1. NiFe4P (Cmmm): DFT-r2SCAN volume 11.3 Å³/atom
2. Al3Ru4Ce (Im-3m): DFT-r2SCAN volume 14.9 Å³/atom
3. alpha-beryllium dibromide: r2SCAN+rVV10 volume 26.2 Å³/atom; vs expt.: volume = 26.77 Å³/atom (diffraction)
4. Sc2MgSiO6 (R3): DFT-r2SCAN volume 10.0 Å³/atom
5. CoNi2CaO6 (C2/m): DFT-r2SCAN volume 11.2 Å³/atom
6. C3N (R-3m): r2SCAN+rVV10 volume 8.2 Å³/atom
7. CrReO5 (C2/c): r2SCAN+rVV10 volume 13.7 Å³/atom
8. Ta2HfUC4 (P6_3/mmc): DFT-r2SCAN volume 12.6 Å³/atom
9. Co2Cs3Cl9 (P-3m1): r2SCAN+U+rVV10 volume 26.6 Å³/atom
10. Ba2PbO4 (I4/mmm): HSE06+D3 volume 17.0 Å³/atom; vs expt.: volume = 17.53 Å³/atom (diffraction)
11. PbCs (C2/c): DFT-PBE volume 53.5 Å³/atom
12. MgSr2O2Cl2 (C2/m): r2SCAN+rVV10 volume 19.8 Å³/atom